Simulation summary

## PtCu (Pm-3m, cubic)
PET-MAD-S 1.6 (machine-learned potential) results
volume: 13.5 Å³/atom

## C16H4Cl4N4 (P-1), -0.5% biaxial strain in the (001) plane
rVV10 results
volume: 12.4 Å³/atom
observed: unstrained C16H4Cl4N4 (P-1): volume = 12.89 Å³/atom (296 K, diffraction)

## Fe2Ir4GaAl (P4/mmm, tetragonal)
r2SCAN+rVV10 results
volume: 13.5 Å³/atom

## C4Cl3CoO4Ge (R3, rhombohedral)
r2SCAN+rVV10 results
volume: 18.7 Å³/atom

## Ni5Ag3In4 (P3m1, trigonal), +4.5% uniaxial strain along [11-20]
DFT-PBEsol results
volume: 15.2 Å³/atom

## WCu3Al2 (P63/mmc, hexagonal)
GAM results
volume: 13.6 Å³/atom

## Ti2Si5C7 (R3m, rhombohedral)
DFT-PBEsol results
volume: 11.1 Å³/atom

## Tl4SnSe8 (R3m, rhombohedral), -0.75% uniaxial strain along [0001]
DFT-PBEsol results
volume: 28.6 Å³/atom

## FeNi9Cu2 (P4/mmm), -1.2% uniaxial strain along [001]
DFT-r2SCAN results
volume: 10.7 Å³/atom

## CaPb2Te3 (P-3m1)
DFT-r2SCAN results
volume: 34.3 Å³/atom

## Sr2Ag2PSb (P-6m2, hexagonal), at 1.5 GPa
MACE-MPA-0 (machine-learned potential) results
volume: 25.4 Å³/atom

## Na2TcF6 (P-3m1, trigonal)
DFT-PBEsol results
volume: 12.5 Å³/atom

## Ti2I5Br (Amm2, orthorhombic), +3% biaxial strain in the (001) plane
DFT (LDA) results
volume: 31.3 Å³/atom

## Eu2Zn2GeSn (P-6m2)
DFT-PBEsol results
volume: 22.7 Å³/atom

## Sc2GaSb (Cmcm), -3.6% uniaxial strain along [001]
DFT-PBEsol results
volume: 21.7 Å³/atom

## C6H2Cl2O4 (P21/c, monoclinic), at 6 GPa
HSE06+D3(BJ) results
volume: 10.1 Å³/atom
observed: C6H2Cl2O4 (P21/c) at ambient pressure: volume = 12.31 Å³/atom (100 K, diffraction)